Computed values

With r2SCAN meta-GGA, we obtain for the (010) surface of Ca2Ag3Au (space group Cm) (ending in Ca2Ag3Au over Ca2Ag3Au) an electron work function of 3.51 eV.

With HSE06 hybrid DFT, we obtain for the (010) facet of monoclinic MnGe₂F₆ (space group P2₁/c, no. 14) (Ge-terminated, with F, F and F beneath, from the bulk band edges) an E_vac − E_VBM of 6.94 eV.

In experiments on SnS (Pnma), the band gap is 1.09 eV. In experiments on SnS (α, orthorhombic), the smallest direct gap is 1.3 eV. Calculations on orthorhombic tin(II) sulfide (space group Cmc2₁, no. 36) with r2SCAN+rVV10 yield a calculated smallest direct gap of 1.36 eV and a calculated band gap with SOC of 1.08 eV.

Calculations on the (130) surface of ZrS3 (space group Cmcm) (ending in S over S and ZrS) with r2SCAN+rVV10 yield a surface formation energy of 0.38 J/m².

With r2SCAN meta-GGA, we obtain for the (001) facet of monoclinic Mo₂BaTeO₉ (space group P2₁, no. 4) (O-terminated, with Te beneath) a Δz of surface O (positive away from the slab center) of 0.00 Å.

Calculations on the interchange of one Al atom and one Cu atom in 2H delafossite copper(I) aluminate (charge: 0) with r2SCAN meta-GGA yield a close anti-site pair energy of 5.27 eV.

Calculations on interstitial carbon diffusion in orthorhombic nickel monosilicide with r2SCAN meta-GGA yield a migration energy (Em) parallel to [1 0 0] of 1.01 eV and a migration barrier ΔEm in all three dimensions (upper limit) of 1.17 eV.

With r2SCAN+rVV10, we obtain for the (121) facet of triclinic CuC₅N₂H₅I (space group P1̄, no. 2) (H-terminated, with I beneath, from the bulk band edges) an E_vac − E_CBM of 4.31 eV.

With PBE0, we obtain for a silicon-on-hafnium substitution paired with a titanium-on-hafnium substitution in o-hafnium dioxide (space group Pca2₁, no. 29) (remark: Si_Hf–Ti_Hf(-4) may not be converged) a binding energy for (Si_Hf–Ti_Hf)⁴⁻ from Si_Hf²⁻ + Ti_Hf²⁻ (isolated defects minus complex) of -0.34 eV.

With r2SCAN meta-GGA, we obtain for the (111) facet of beta-rubidium oxalate (O-terminated, with Rb beneath) an occupied surface-state level above the bulk VBM of 0.33 eV and an isotropic part of the surface stress tensor (positive for tension) of 0.0 N/m.

Calculations on a neutral Y vacancy in YScZnAl (space group F-43m) (Y-rich) with r2SCAN meta-GGA yield a defect formation energy of 1.62 eV.

Calculations on antisite silver on the cadmium sublattice in monoclinic InCdAgSe₃ (space group Cm, no. 8) (in the growth that favours it most) with r2SCAN+rVV10 with HSE06 band edges yield a formation energy in the +1 charge state with the Fermi level at the valence band maximum of 0.62 eV, a formation energy in the 0 charge state with the Fermi level at the valence band maximum of 0.50 eV and a formation energy in the -1 charge state with the Fermi level at the valence band maximum of 0.73 eV.

With HSE06 hybrid DFT, we obtain for the (010) facet of monoclinic LaSO₄Cl (space group P2₁/c, no. 14) (terminated by O (out of SO₂), with Cl, SO (out of SO₂), O, O, La, La, O, O and SO₂ beneath, from the bulk band edges) an E_vac − E_VBM of 9.46 eV.

With r2SCAN+U, we obtain for the (001) facet of triclinic BiNiO₅As (space group P1̄, no. 2) (terminated by a half layer of BiO, with a half layer of BiO and O beneath, from the bulk band edges) an E_vac − E_VBM of 5.65 eV.

With r2SCAN+rVV10 with HSE06 band edges, we obtain for an aluminum-on-tin substitution in 2H-tin(IV) sulfide (in the growth that favours it most) a formation energy in the -1 charge state with the Fermi level at the valence band maximum of 1.87 eV.

Calculations on a disordered solid solution of CaₓLa₁₋ₓVO₃ (x = 0.5) (space group Pnma, no. 62) with r2SCAN+U yield a site-averaged size of the atomic-sphere spin moment on vanadium of 1.12 Bohr magnetons.

Calculations on the (001) surface of Pb2(SO4)F2 (space group C2/c) (ending in Pb over O, from the bulk band edges) with r2SCAN meta-GGA yield an E_vac − E_VBM of 5.85 eV.

Calculations on a thulium-on-copper substitution in monoclinic Ga₃Cu₃Te₄Se₂ (space group C2, no. 5) (site 4c at 0.04 0 0.29, in the growth that favours it most) with r2SCAN+rVV10 with HSE06 band edges (remark: further charges may be stable) yield a formation energy with the Fermi level at midgap of 2.78 eV.

Experiment gives CuBaTe2O7 (Ama2) a volume of 13.85 Å³/atom (diffraction). With r2SCAN meta-GGA, we obtain for orthorhombic CuBaTe₂O₇ (space group Ama2, no. 40) a volume of 14.1 A^3/atom.

Calculations on the (001) facet of tetragonal Pt₄YCaSi₄ (space group P4mm, no. 99) (Si-terminated, with 2 Pt, Si and Y beneath) with r2SCAN meta-GGA yield an electron work function of 4.60 eV.

Calculations on rhombohedral Cd₃CaBr₈ (space group R3̄m, no. 166) with HSE06 hybrid DFT yield a calculated 1L band gap of 4.63 eV.

With r2SCAN with HSE06 band edges, we obtain for a zinc-on-copper substitution in monoclinic MgCu₂SiSeS₃ (space group Cm, no. 8) (in the growth that favours it most) a formation energy with the Fermi level at midgap of 1.12 eV.

Calculations on Te on Bi's site in BiSbTe3 (space group R3m) with r2SCAN+rVV10 with HSE06 band edges yield a trap level Et − Ev (+/-) of 0.38 eV and a trap depth Ec − Et (+/-) of 0.26 eV.

Calculations on the (101) facet of tetragonal Pt₃NiMg₄ (space group I4/mmm, no. 139) (terminated by a half layer of Ni, with Mg beneath) with r2SCAN meta-GGA yield a Δz of surface Ni (positive away from the slab center) of -0.50 Å.

With r2SCAN with HSE06 band edges, we obtain for a thulium-on-yttrium substitution in orthorhombic yttrium sesquisulfide (space group Pnma, no. 62) (site 4c at 0.01 0.25 0.19, in the growth that favours it most) a formation energy with the Fermi level at midgap of 0.12 eV.

Calculations on a disordered solid solution of RhIn₁₋ₓMnₓ (x = 0.5) (space group Pm3̄m, no. 221) with r2SCAN meta-GGA yield a site-averaged size of the atomic-sphere spin moment on rhodium of 0.10 Bohr magnetons and a site-averaged size of the atomic-sphere spin moment on manganese of 4.03 Bohr magnetons.

With HSE06 hybrid DFT, we obtain for interstitial Cu in Cu2ZrTe3 (space group C2/m) a trap level Et − Ev (+/0) of 0.24 eV and a trap depth Ec − Et (+/0) of 0.06 eV.

With r2SCAN meta-GGA, we obtain for the (100) facet of orthorhombic RuSr₂O₅ (space group Pnma, no. 62) (terminated by 2 O, with Sr (out of SrRu), O, Ru (out of SrRu) and SrO beneath, from the bulk band edges) an E_vac − E_CBM of 4.35 eV.

With r2SCAN+rVV10 with HSE06 band edges, we obtain for Ag on Cd's site in AgCd2InS4 (space group I-42m) (in the growth that favours it most) a formation energy with the Fermi level at midgap of 0.51 eV.

With r2SCAN+U, we obtain for a random alloy of V0.875Sn0.125O2 (space group Pmma) (remark: The cell didn't keep the structure that is given, since the atoms of one kind of site moved 0.20 Å together, so its values are those of a distorted form) a site-averaged size of the atomic-sphere spin moment on vanadium of 0.82 Bohr magnetons.

With HSE06 hybrid DFT, we obtain for F on O's site next to a vacancy of Si in Si2N2O (space group Cmc21) (remark: F_O–v_Si(-3) may not be converged; shallow levels aren't counted) a lower limit of the stable charge-state range of -3 e.

With r2SCAN+rVV10, we obtain for the (111) facet of triclinic C₁₂H₈Hg₂I₄N₆ (space group P1̄, no. 2) (terminated by 2 H, with H, C₂N₂ (out of C₂N₂I) and CN beneath, from the bulk band edges) an E_vac − E_VBM of 5.81 eV.